crystal, space group, system, theory, remark, result, experiment
Cr₂WCo₅, "Cmmm, #65", -, AM05, -, calculated Eg 0.00 eV, -
CuIrSnSe₄, "Imma, #74", -, HSE06, doubtful: it includes the strain energy of another functional's geometry, formation energy per atom -0.49 eV/atom, -
V2SnPt2S10, Cm, -, HSE06+D3(BJ), -, net spin moment 0.14 μB per atom, -
Ca₂BiNbO₆, "C2/m, #12", -, PBEsol, -, orientationally averaged effective hole mass (harmonic average) 0.527 mₑ; Hill-averaged shear modulus GH 54.94 GPa; isotropic Young's modulus in the Voigt–Reuss–Hill (VRH) scheme 145.7 GPa; ν_VRH 0.326; polycrystalline longitudinal sound velocity 6.074 km s⁻¹, -
NbPt₂SSe₅, "P3m1, #156", -, HSE06+D3(BJ), doubtful: it includes the strain energy of another functional's geometry, formation energy per atom -0.59 eV/atom, -
LuAgSSe, "C2/m, #12", -, PET-OMat-S+D3(BJ) (machine-learned potential), -, V/N 23.1 Å³/atom, -
TaAlGe, "I4mm, #107", -, LDA, -, electronic density of states near the Fermi level (within about 0.2 eV) 0.839 states/eV per atom; mean carrier speed at the Fermi energy 3.549 10⁵ m/s, -
CrO2, R3m, on the lattice of MoO2, r2SCAN+D3(BJ), doubtful: the result may have an error that comes from the set-up or the analysis, bulk modulus B0 42 GPa, "CrO2 (P42/mnm): bulk modulus 235 GPa (powder, high-pressure X-ray diffraction)"